First-principles data

## WHfO5 (Amm2)
GGA-PBEsol results
mass density: 7.473 g cm⁻³
mean nearest-neighbour distance: 1.905 angstrom
unit cell dimension a: 3.835 angstrom
b lattice parameter: 3.834 angstrom
unit cell dimension c: 13.37 angstrom
average of the 5 shortest interatomic distances from the Hf site: 2.032 angstrom

## AgCs2SbCl6 double perovskite (Fm-3m), shear strain of +3.6% between the [110] and [001] directions
GGA-PBEsol results
mean nearest-neighbour distance: 2.849 angstrom
minimum distance from Sb to its nearest neighbors: 2.638 angstrom
longest Sb–neighbour distance in the first coordination sphere: 2.639 angstrom

## WS3 (P4/nmm)
DFT-LDA results
V/N: 27.0 Å3/atom

## ordered Cd0.5Zn0.5S (P-4m2), +2% uniaxial strain parallel to [110]
GGA-PBEsol results
computed VBM–CBM gap: 1.55 eV

## In2GaAl2Sb5 (R3m)
PET-MAD-S 1.6 (machine-learned potential) results
G_VRH: 23.48 GPa
VRH Young's modulus: 60.24 GPa
ν_VRH: 0.283
empirically estimated Vickers hardness: 3.545 GPa
polycrystalline longitudinal sound velocity: 3.914 km/s
transverse sound velocity vt of the polycrystalline aggregate: 2.153 km/s

## AuCoNbLa (Amm2), at the lattice parameters of LaZrCoAu
GGA-PBEsol results
D(E) averaged from about 0.2 eV below to about 0.2 eV above EF: 1.161 states/eV per atom
average Fermi velocity: 2.453 10⁵ m/s

## ordered InP0.5As0.5 (R3m)
PET-OMAD-S (machine-learned potential) results
V/N: 26.8 Å3/atom

## BiAgF4 (Cmmm)
PET-MAD-S 1.6 (machine-learned potential) results
V/N: 18.1 Å3/atom

## ScPb2SbO6 (P4/mmm)
GGA-PBEsol results
V/N: 13.3 Å3/atom

## cubic TiSnO3 (Pm-3m)
DFT-LDA results
bulk modulus B: 205 GPa
measured: TiSnO3 (R-3): bulk modulus = 23 GPa (synchrotron powder diffraction in a diamond anvil cell to 19 GPa)

## ordered IrCl1.5Br1.5 (Pm)
PBE+D3(BJ) results
electron band mass: 1.28 m_0

## ZrNbSr2S2O4 (I4/m)
AM05 results
total DOS at the Fermi energy: 0.195 states/eV per atom

## Ge2S3Te (R-3m)
GGA-PBEsol results
mass density: 4.817 g cm⁻³
mean nearest-neighbour distance: 2.481 angstrom
unit cell dimension a: 7.319 angstrom
unit cell dimension c: 16.45 angstrom
average of the 6 shortest interatomic distances from the Ge site: 2.520 angstrom

## GaIn3Te2Se2, sheet, uniaxial strain of -2% in the sheet plane, transverse to the shortest primitive vector
DFT-LDA results
remark: doubtful
E_vac − E_CBM: 4.53 eV

## CdYCsSe3 (Cmcm), +2% biaxial strain in (010), no Poisson relaxation
GGA-PBE results
strain energy: 5.164 meV/atom
mean in-plane stress σ∥ (positive = tensile): 1.308 GPa

## SnGe2SeTe2 (P-3m1)
DFT-LDA results
D(E) averaged from about 0.2 eV below to about 0.2 eV above EF: 0.033 states/eV per atom

## Ag2CuSn (Pmm2)
r²SCAN results
D(E) averaged from about 0.2 eV below to about 0.2 eV above EF: 0.257 states/eV per atom

## Ga2Si2O7 (Fd-3m), at 6 GPa
HSE06@PBE results
computed direct gap Eg,dir: 4.055 eV

## ZrHfCo4Ge4 (Cmmm)
MACE-MPA-0 (machine-learned potential) results
V/N: 14.6 Å3/atom

## Ti2Zr2HfN5 (R3m), +2.4% biaxial strain in (0001), no Poisson relaxation
GGA-PBEsol results
mean nearest-neighbour distance: 2.228 angstrom
minimum distance from Ti to its nearest neighbors: 2.166 angstrom
longest Ti–neighbour distance in the first coordination sphere: 2.233 angstrom

## spinel In2CdSe4
GGA-PBEsol results
V/N: 26.3 Å3/atom

## chalcopyrite AlAgTe2, (001)-plane biaxial strain: -0.8%
GGA-PBE results
remark: without LO-TO splitting
highest-frequency Γ mode without LO–TO splitting: 305 cm-1

## Sr4Ti3O10 (I4/mmm)
GGA-PBEsol results
remark: doubtful: it includes the strain energy of another functional's geometry
enthalpy of formation: -3.23 eV/atom

## ordered Sn0.125Si0.875 (P-43m)
PBE0@PBE results
computed direct gap Eg,dir: 1.275 eV